intermetallic TiGaAl in I4$_{1}$md, no. 109 was studied in PET-OMAD-S (machine-learned potential), where its C$_{44}$ equals 69.57 GPa. vanadium platinum silicide (VPt$_{2}$Si$_{3}$) in Pmc2$_{1}$, no. 26 (+2.4% biaxial strain in the (001) plane, other dimensions held) was studied in r2SCAN meta-GGA, where its DOS near E$_{F}$ (about ±0.4 eV) equals 0.363 states/eV per atom, its strain energy per atom equals 20.93 meV atom⁻¹ and its mean in-plane stress σ$_{∥}$ (positive = tensile) equals 9.268 GPa. Na6MnO4 in P63mc was studied in PBE+U, where its a-axis length equals 7.769 Å and its lattice parameter c equals 5.969 Å. α-Sn$_{2}$P$_{2}$O$_{7}$ (-1% biaxial strain in the (001) plane) was studied in DFT-LDA, where its atomic volume equals 14.1 Å3/atom. In experiments on unstrained Sn2P2O7 (P-1), the volume is 15.01 Å³/atom (93 K, diffraction). Within PET-OMAD-S (machine-learned potential), Ta2WCN2 in Amm2 (+3% uniaxial strain along [010]) is found to have a strain energy per atom of 12.93 meV atom⁻¹ and a uniaxial stress (+ tensile, − compressive) of 11.93 GPa. Within PET-OMat-S (machine-learned potential), Al$_{4}$AsPSb$_{2}$ in P1, no. 1 is found to have an atomic volume of 25.9 Å3/atom. titanium tin oxide (TiSn$_{3}$O$_{8}$) in Fmm2, no. 42 (at 3 GPa) was studied in DFT (PBEsol), where its calculated bandgap equals 2.73 eV. Within r2SCAN+D3(BJ), As$_{2}$Sb$_{2}$SeTe$_{5}$ in Pm, no. 6 (remark: doubtful: it includes the strain energy of another functional's geometry) is found to have a ΔH$_{f}$ of -0.05 eV atom⁻¹. Ge$_{2}$ZrTiO$_{6}$ in Pmm2, no. 25 was studied in r2SCAN meta-GGA (remark: doubtful), where its hole effective mass m$_{h}$* harmonically averaged over directions equals 0.685 m_e. Within CHGNet 0.3.0 (machine-learned potential), Ta2CrV2N5 in P3m1 (+1% uniaxial strain along [0001]) is found to have a strain energy per atom of 1.024 meV atom⁻¹ and a uniaxial stress (+ tensile, − compressive) of 3.331 GPa. SnGe9 in Imm2 (+0.75% uniaxial strain along [100]) was studied in DFT (PBEsol), where its DOS near E$_{F}$ (about ±0.2 eV) equals 0.030 states/eV per atom, its strain energy per atom equals 0.402 meV atom⁻¹ and its uniaxial stress (+ tensile, − compressive) equals 0.761 GPa. SnPtS4 in C2/m was studied in PBE+D3(BJ) (remark: without LO-TO splitting), where its top zone-centre optical mode equals 330 1/cm. NbP in I41md was studied in DFT (PBEsol), where its lowest zone-center optical phonon frequency (negative if imaginary) equals 188.6 1/cm. Within r2SCAN meta-GGA, intermetallic Hf$_{3}$Ti$_{2}$Ga$_{3}$ in P6$_{3}$/mcm, no. 193 (+1.2% biaxial strain in the (0001) plane) is found to have an a-axis length of 7.916 Å, a lattice parameter c of 5.411 Å, a calculated density of 9.505 g cm⁻³, a mean distance to the closest neighbouring atom of 2.740 Å, a minimum first-shell coordination distance d$_{min}$ of Ti of 2.706 Å and a longest Ti bond length in the first coordination shell of 2.775 Å. trigonal Ta₂NbVGe₂ in P3m1 was studied in PET-OMat-S (machine-learned potential), where its lowest zone-center optical phonon frequency (negative if imaginary) equals -66.47 1/cm. Within LDA (VWN), a 2D sheet of gallium selenide (GaSe) is found to have a calculated bandgap of 1.81 eV. Within DFT (PBEsol), intermetallic Pt$_{3}$Cd$_{3}$Sn$_{2}$ in Pm, no. 6 (remark: doubtful) is found to have a lattice parameter c of 6.221 Å and a longest Pt bond length in the first coordination shell of 3.452 Å. Within PBE+D3(BJ), vanadium sulfide (VS$_{2}$) in P-3m1, no. 164 is found to have a DOS near E$_{F}$ (about ±0.2 eV) of 0.687 states/eV per atom and a mean Fermi velocity ⟨v$_{F}$⟩ of 3.398 10⁵ m/s. Within DFT (PBE), NbFeCaSrO₆ in F4̄3m (at 10 GPa) (remark: doubtful) is found to have a DOS near E$_{F}$ (about ±0.2 eV) of 0.370 states/eV per atom, a spin polarization near the Fermi level of -100 % and a largest local magnetic moment (spin contribution) of 0.916 μ_B. HfSi$_{2}$O$_{6}$ in C222, no. 21 (at 4 GPa) was studied in rev-vdW-DF2, where its atomic volume equals 16.2 Å3/atom. Pt2Si in I4/mmm (+0.5% biaxial strain in the (001) plane) was studied in DFT (PBEsol), where its DOS near E$_{F}$ (about ±0.2 eV) equals 0.263 states/eV per atom, its mean Fermi velocity ⟨v$_{F}$⟩ equals 9.962 10⁵ m/s, its strain energy per atom equals 0.708 meV atom⁻¹ and its mean in-plane stress σ$_{∥}$ (positive = tensile) equals 1.487 GPa. Within MACE-MPA-0+D3(BJ) (machine-learned potential), yttrium indium nitride (YInN$_{2}$) in P4/nmm, no. 129 (+1.5% biaxial strain in the (001) plane, other dimensions held) is found to have a strain energy per atom of 6.810 meV atom⁻¹ and a mean in-plane stress σ$_{∥}$ (positive = tensile) of 5.123 GPa. intermetallic TaCo$_{2}$Sn in Fm-3m, no. 225 was studied in LDA (VWN) (remark: doubtful: the smearing may have much effect on the result), where its magnetic moment per atom equals 0.28 Bohr magnetons per atom. Within DFT (PBEsol), Pd$_{3}$Co$_{3}$GeSi$_{2}$ in P-6, no. 174 is found to have an atomic volume of 12.6 Å3/atom.